Computed values

| Compound | Symmetry | Case | Theory | Remark | Result | lab value |
|---|---|---|---|---|---|---|
| GeNaO$_{4}$V | Pnma | - | r2SCAN | - | net magnetic moment 0.0 μB/atom | - |
| GeSc$_{2}$Te$_{4}$ | I$\bar{4}$m2 | - | LAK | - | mean electron effective mass 0.43 m_e | - |
| CuLaOSe | P4/nmm | +3% biaxial strain in the (001) plane | revPBE | - | computed smallest direct gap 1.659 eV | unstrained CuLaOSe (P4/nmm): band gap = 2.82 eV |
| BN$_{3}$ScY | Imm2 | - | r2SCAN | - | volume 12 Å³/atom | - |
| HfTiNb2N4 | Pmm2 | - | PBEsol | - | formation energy -1.6 eV/atom | - |
| ordered Hf$_{0.5}$Ti$_{0.5}$S$_{2}$ | Pc | - | PET-MAD-S 1.6 (machine-learned potential) | - | formation energy -1.5 eV/atom | - |
| TaNbCN | Pmm2 | - | PBEsol | - | lattice constant a 2.979 Å; lattice constant b 5.702 Å; lattice constant c 5.159 Å; density 11.37 g/cm³; mean distance to the nearest neighbour 2.225 Å | - |
| MoSe2 | - | sheet | vdW-DF2 | - | electron affinity 4.5 eV | - |
| CuSe$_{3}$ | P4/mmm | - | PBEsol | - | density 5.973 g/cm³; mean distance to the nearest neighbour 2.398 Å; lattice constant a 2.719 Å; lattice constant c 11.30 Å; mean distance from the Cu site to its 6 nearest neighbours 2.576 Å | - |
| AlAs$_{3}$Ga$_{3}$P | Cm | - | PBEsol | - | volume 22 Å³/atom | - |
| LiAgSb2O6 | R32 | - | MACE-MPA-0 (machine-learned potential) | - | bulk modulus 145 GPa | - |
| NiAg | R-3m | - | EAM (force field) | - | lowest optical phonon at the zone centre (negative if imaginary) 94.08 cm⁻¹ | - |
| Sb2Ge3O9 | - | sheet, +1.5% uniaxial strain in its plane, at right angles to a shortest lattice vector, other dimensions held | r2SCAN | - | electron affinity 2.0 eV | - |
| ScAlN2 | R3m | -0.75% biaxial strain in the (10-10) plane | PBEsol | - | energy relative to the unstrained cell 1.422 meV/atom; mean in-plane stress, positive in tension -2.347 GPa | - |
| ordered Zr$_{0.5}$Ti$_{0.5}$O$_{2}$ | Cmmm | -0.75% uniaxial strain along [001] | rigid-ion Morse (force field) | - | energy relative to the unstrained cell 0.699 meV/atom; uniaxial stress, positive in tension -2.578 GPa | - |
| GeIrPtSi | Pmn2$_{1}$ | -2% uniaxial strain along [010] | PBE | - | volume 16 Å³/atom | - |
| Ni2SiO5 | Cmc21 | - | PBE+U | - | lattice constant a 14.34 Å; lattice constant b 5.027 Å; lattice constant c 5.197 Å | - |
| CoFeNiPt | Pmmm | +0.75% uniaxial strain along [010] | PBEsol | doubtful | mean Fermi velocity 3.678 10⁵ m/s | - |
| MgMnF4 | Cmmm | - | BLYP+U | - | largest spin moment on one atom 4.692 μB | - |
| 1T-Te$_{2}$V | P$\bar{3}$m1 | +3% uniaxial strain along [0001], other dimensions held | LDA | - | density of states within about 0.2 eV of the Fermi level 0.735 states/eV per atom; mean Fermi velocity 2.991 10⁵ m/s; spin polarisation near the Fermi level 0.73 %; largest spin moment on one atom 0.770 μB; energy relative to the unstrained cell 2.296 meV/atom; uniaxial stress, positive in tension 0.807 GPa | - |
| NbSi$_{2}$Ti | R$\bar{3}$m | - | PET-MAD-S 1.6 (machine-learned potential) | - | elastic constant C44 108.3 GPa; Poisson's ratio (Hill average) 0.323; longitudinal speed of sound in a polycrystal 6.405 km/s; transverse speed of sound in a polycrystal 3.273 km/s; elastic Debye temperature 429.3 K | - |
| ordered Sn$_{0.5}$Si$_{0.5}$O$_{2}$ | Cmmm | +0.5% biaxial strain in the (001) plane | rigid-ion Morse (force field) | - | energy relative to the unstrained cell 0.755 meV/atom; mean in-plane stress, positive in tension 2.390 GPa | - |
| CrFeNi$_{2}$ | Pmmm | +0.8% biaxial strain in the (001) plane | PBE | - | longest distance from Ni to its first shell of neighbours 2.550 Å; strain normal to the (001) plane -0.389 % | - |
| N$_{2}$PbTi | P4/nmm | -3.6% biaxial strain in the (100) plane | PET-OMAD-S (machine-learned potential) | - | energy relative to the unstrained cell 23.72 meV/atom; mean in-plane stress, positive in tension -8.245 GPa | - |